DFT results

ordered WSe₀.₂₅Te₁.₇₅ (P3m1)
functional: rev-vdW-DF2
ρ_calc: 9.522 g/cm3
mean nearest-neighbour distance: 2.707 Å
a: 3.506 Å
cell parameter along the c axis: 27.98 Å
average W-site bond length (6 nearest neighbors): 2.714 Å

ordered Rb₀.₇₅Na₀.₂₅LiS (P-43m)
functional: DFT-PBE
ρ_calc: 2.208 g/cm3
mean nearest-neighbour distance: 2.914 Å
a: 6.893 Å
average Rb-site bond length (4 nearest neighbors): 3.066 Å

lanthanum zinc vanadium oxide La₂ZnVO₆ (P4/mmm)
functional: DFT-PBEsol
ρ_calc: 6.966 g/cm3
mean nearest-neighbour distance: 2.054 Å
a: 3.838 Å
cell parameter along the c axis: 7.934 Å
average La-site bond length (12 nearest neighbors): 2.750 Å

rhombohedral Sb₂Se₃
functional: PBE+D3(BJ)
ρ_calc: 6.072 g/cm3
mean nearest-neighbour distance: 2.836 Å
a: 4.024 Å
cell parameter along the c axis: 28.11 Å
average Sb-site bond length (6 nearest neighbors): 2.889 Å
measured: Sb2Se3 (R-3m): a = 4.02 Å (film, 15 nm, RHEED); Sb2Se3 (orthorhombic, Pnma): density = 5.81 g/cm³